Simulation summary

With HSEsol, we obtain for a neutral Br vacancy in CuFeCl3Br (P1) (24-atom cell) (remark: doubtful) a theoretical max. energy gap near EF of 1.043 eV. Calculations on Co substituting for Al in AlN (F-43m) (6.25% Co) with DD-RSH-CAM (remark: doubtful) yield a theoretical max. energy gap near EF of 2.948 eV. In experiments on undoped AlN (zincblende, F-43m), the band gap is 5.4 eV (0 K). With hybrid DFT (HSE06), we obtain for a Si atom occupying a P lattice site (Si_P) in orthorhombic NaHgPO4 (Cmcm) (1 of 4 replaced) a theoretical max. energy gap near EF of 2.003 eV, a theoretical energy gap between occupied and unoccupied states of 0.760 eV, a net spin magnetic moment per cell of 1 μB and a highest spin magnetic moment among all atomic sites of 0.395 μB. Calculations on a Sc atom occupying a Sn lattice site (Sc_Sn) in rhombohedral CdSnO3 (1 of 8 replaced) with r2SCAN+D3(BJ)-ATM yield a theoretical max. energy gap near EF of 1.901 eV and a theoretical energy gap between occupied and unoccupied states of 0.000 eV. As measured, undoped CdSnO3 (ilmenite, R-3) has a band gap of 3.07 eV. With HISS, we obtain for trirutile MgTa2O6 a theoretical max. energy gap near EF of 5.236 eV and a theoretical energy gap between occupied and unoccupied states of 5.236 eV. Measurements on it find an optical gap of 4.28 eV (at an unstated temperature, from the absorption edge in transmission, on a single crystal). Calculations on MoO3-II (P21/m) with RS-DDH yield a theoretical max. energy gap near EF of 3.640 eV and a theoretical energy gap between occupied and unoccupied states of 3.640 eV. Experiment gives MoO3 (Pnma) a band gap of 2.8 eV (powder, diffuse reflectance). With hybrid DFT (HSE06), we obtain for a Cd atom occupying an Al lattice site (Cd_Al) (site 1 of 2) in rhombohedral In3AlO6 (indium aluminum oxide) (R-3) (1 of 4 replaced) (remark: doubtful: the cells may be in different spin or electronic states, so their differences needn't come from the stated change) a theoretical max. energy gap near EF of 2.368 eV and a theoretical energy gap between occupied and unoccupied states of 0.000 eV. Calculations on a Ti atom occupying a Ga lattice site (Ti_Ga) (site 3 of 3) in rhombohedral Ga7AlAs8 (gallium aluminum arsenide) (R3) (1 of 14 replaced) with hybrid DFT (HSE06) (remark: doubtful) yield a theoretical max. energy gap near EF of 0.568 eV.